DFT results

orthorhombic magnesium silicon nitride in Pna21, orthorhombic was studied in LDA, where its theoretical bandgap equals 4.34 eV. Experimentally, it has a band gap of 5.6 eV (wurtzite-type superstructure, orthorhombic, powder, X-ray absorption and emission spectroscopy).

Within GW (G₀W₀@PBE), HfZr3O8 in P-4m2 is found to have a theoretical bandgap of 5.69 eV.

Within HSE06@PBE, Mg3ZnS3Se in Pmm2, orthorhombic is found to have a theoretical bandgap of 3.64 eV.

HfMoO5 in Pm (-1.5% uniaxial strain along [100]) was studied in PBE, where its theoretical bandgap equals 0.46 eV.

TiSn3S3Se5 in Pm (on the lattice of ZrSn3S3Se5) was studied in HSE06 (remark: doubtful: so small a gap may close between the k-points), where its theoretical bandgap equals 0.03 eV.

In3GaPSb2As in Pmm2, orthorhombic (-3% uniaxial strain parallel to [001]) was studied in r2SCAN (remark: doubtful: so small a gap may close between the k-points), where its theoretical bandgap equals 0.10 eV.

Al2Pt in P4/mmm, tetragonal was studied in vdW-DF-C09, where its theoretical bandgap equals 0.00 eV. As measured, Al2Pt (Fm-3m) has a band gap of 0 eV (a metal, no gap).

Within AM05, CdAl in R-3m, rhombohedral is found to have a theoretical bandgap of 0.00 eV.

diamond cubic Si in Fd-3m was studied in HSE06, where its theoretical bandgap equals 1.21 eV. In the lab, Si (Fd-3m) shows a band gap of 1.1 eV (diamond structure, 0 K).

Within HSE06, ordered Cd0.5Zn0.5Te in P-4m2, tetragonal is found to have a theoretical bandgap of 1.55 eV.

t-barium tetrafluorostannate ((001) biaxial strain, ε = -2.4%) was studied in HSE06, where its theoretical bandgap equals 4.50 eV.

thortveitite-type indium germanate in C2/m, monoclinic (+0.8% uniaxial strain parallel to [100]) was studied in HSE06@PBE, where its theoretical bandgap equals 3.48 eV. As measured, unstrained In2Ge2O7 (C2/m) has a band gap of 4.43 eV.

ZrSnPtSe6 in R3, rhombohedral was studied in HSE06@PBE, where its theoretical bandgap equals 1.14 eV.

CdSnSi2O7 in C2 (+0.75% biaxial strain in the (001) plane) was studied in PBE0@PBE, where its theoretical bandgap equals 4.99 eV.

yttrium niobate in P21, monoclinic (+2.25% uniaxial strain parallel to [001]) was studied in HSE06@PBE, where its theoretical bandgap equals 4.74 eV. As measured, unstrained YNbO4 (C2/c) has a band gap of 4.1 eV.

AlBNSb in P-6m2 was studied in r2SCAN+D3(BJ) (remark: doubtful: the gap is so narrow that the bands may be crossed or inverted), where its theoretical bandgap equals 0.14 eV.

GaB3P4 in P-43m, cubic was studied in HSE06@PBE, where its theoretical bandgap equals 1.15 eV.

Within LDA, Ti4WCN4 in P3m1, trigonal is found to have a theoretical bandgap of 0.00 eV.

Within r2SCAN0, cubic SrZrO3 in Pm-3m is found to have a theoretical bandgap of 6.07 eV.

La4HfZr2O12 in R-3, rhombohedral (+2% uniaxial strain parallel to [11-20]) was studied in PBE0@PBE, where its theoretical bandgap equals 6.60 eV.

Within PBE+D3(BJ), K2AuInI6 in P4/mmm, tetragonal is found to have a theoretical bandgap of 0.00 eV.

Within WC, ordered Ta0.5Nb0.5Co3 in P4/mmm, tetragonal (+3% uniaxial strain parallel to [001]) is found to have a theoretical bandgap of 0.00 eV.

AlGa3AsP3 in R3m was studied in LDA, where its theoretical bandgap equals 1.17 eV.

SnPbO2 in P4mm, tetragonal (-4.5% biaxial strain parallel to (001), zero out-of-plane strain) was studied in LDA, where its theoretical bandgap equals 0.00 eV.

barium selenite in P21/m, monoclinic was studied in HSE06@PBE, where its theoretical bandgap equals 5.13 eV.

ordered MoSe1.5Te0.5 in P3m1, trigonal was studied in GW (G₀W₀@LDA), where its theoretical bandgap equals 0.90 eV. Experiment gives MoSe1.5Te0.5 (alloy, P63/mmc) an optical gap of 1.42 eV (1 layer, photoluminescence peak).

cubic potassium cadmium fluoride (at 12 gigapascals) was studied in PBEsol, where its theoretical bandgap equals 2.86 eV.

Within HSE06@PBE, LaYAl2O6 in R32, rhombohedral ((0001) biaxial strain, ε = +1.6%) is found to have a theoretical bandgap of 6.72 eV.

Within LDA, Na6Cl5Br in Cmmm, orthorhombic is found to have a theoretical bandgap of 4.41 eV.

Within mBJ, Cd5ZnSe6 in C2/m, monoclinic is found to have a theoretical bandgap of 0.96 eV.

Within PBEsol, BaCaTiNbO6 in P4mm, tetragonal is found to have a theoretical bandgap of 0.00 eV.

Sn2NbSe3Te3 in P3m1, trigonal was studied in LDA, where its theoretical bandgap equals 0.00 eV.